BeLiP (P4/nmm, no. 129), ε_biax = +0.5% in the (001) plane by DFT-LDA => atomic volume 12 Å3/atom; vs experiment: unstrained BeLiP (P4/nmm): volume = 13.15 Å³/atom (diffraction)
Nb2Hf2CN3 (I4/mmm, no. 139), 10 GPa by DFT-LDA => atomic volume 11 Å3/atom
PbSi3C3Sn (P3m1, no. 156) by rev-vdW-DF2 => atomic volume 15 Å3/atom
Ag2NiSn (F-43m), -1% uniaxial strain along [001] by GGA-PBEsol => atomic volume 16 Å3/atom
C15 Fe2Zr (Fd-3m, no. 227) by EAM (force field) => atomic volume 14 Å3/atom; vs experiment: volume = 14.83 Å³/atom (diffraction)
Hf2Si2PI (P4mm, no. 99) by GGA-PBE => atomic volume 20 Å3/atom
Al2BiTiO6 (R3, no. 146) by GGA-PBEsol => atomic volume 10 Å3/atom
beta-Ti3Au (Pm-3n), +1.6% biaxial strain in the (001) plane by SCAN => atomic volume 16 Å3/atom; vs experiment: unstrained Ti3Au (Pm-3n): volume = 16.54 Å³/atom (diffraction)